Computed values

compound	symmetry	system	theory	remark	result	measured
Zr2HfSi3N8	P1	-	DFT (PBEsol)	-	mean separation ⟨d⟩ between zirconium and its 4 closest neighbors 2.100 Å	-
PbGeSi6C6Sn2	Pm	sheet, 2 layers	rVV10	-	⟨d_NN⟩ 2.027 Å; out-of-plane distance between the outermost atoms 26.07 Å; average spacing between neighboring layers 14.69 Å	-
molybdenum sulfide selenide	P-3m1	isolated sheet, 2 layers	PBE+D3(BJ)	-	EA 4.56 eV	-
PtMnSb	F-43m	Sn_Sb center, 1 in 8	PET-OMat-S (machine-learned potential)	-	substitution energy E_sub -0.08 eV	-
Ga2NP	P3m1	under -4.5% of biaxial strain in the (0001) plane	revPBE	-	near-Fermi-level density of states (DOS, window half-width ≈ 0.4 eV) 0.095 states/eV per atom	-
Al2Mg	P-3m1	(0001) surface plane, 21.5 Å film	DFT (PBE)	-	workfunction 4.03 eV	-
2H-cadmium(II) iodide	P-3m1	-	HSE06@PBE	-	calculated lowest direct bandgap 3.447 eV	CdI2 (P63mc): smallest direct gap 3.8 eV (at an unstated temperature, by optical reflectivity, on a single crystal)
ZnCa4O5	I4/m	(110) surface plane, 10.6 Å film	RPBE	doubtful	calculated lowest direct bandgap 2.727 eV	-
Zn3Mg2S5	Cm	V_Zn (q = 0) center (site 2 of 3), 30-atom cell	DFT (PBEsol)	doubtful: the moment doesn't fit the electron count, so bands are partly filled on this k-mesh	total magnetization of the cell 1.462 μB; largest single-site spin moment (m_max) 0.198 μB	-
TiLiO2	-	thin film exposing the (001) face, about 8 Å thick, with Fe for the outermost Ti	DFT (PBEsol)	-	net magnetic moment μ 0.46 μB per atom	-
Be2KBO3F2	R32	V_B (q = 0) center, 36-atom cell	r²SCAN+rVV10	-	calculated largest energy gap near the Fermi level 4.050 eV; calculated E_LUMO − E_HOMO 1.348 eV	undoped Be2KBO3F2 (R32): optical gap 8.45 eV (UV absorption edge)
Al4NiCoRh2	P4/mmm	-	DFT (PBE)	-	near-Fermi-level density of states (DOS, window half-width ≈ 0.4 eV) 0.473 states/eV per atom; spin polarization around the Fermi energy 4.20 %; largest single-site spin moment (m_max) 0.164 μB	-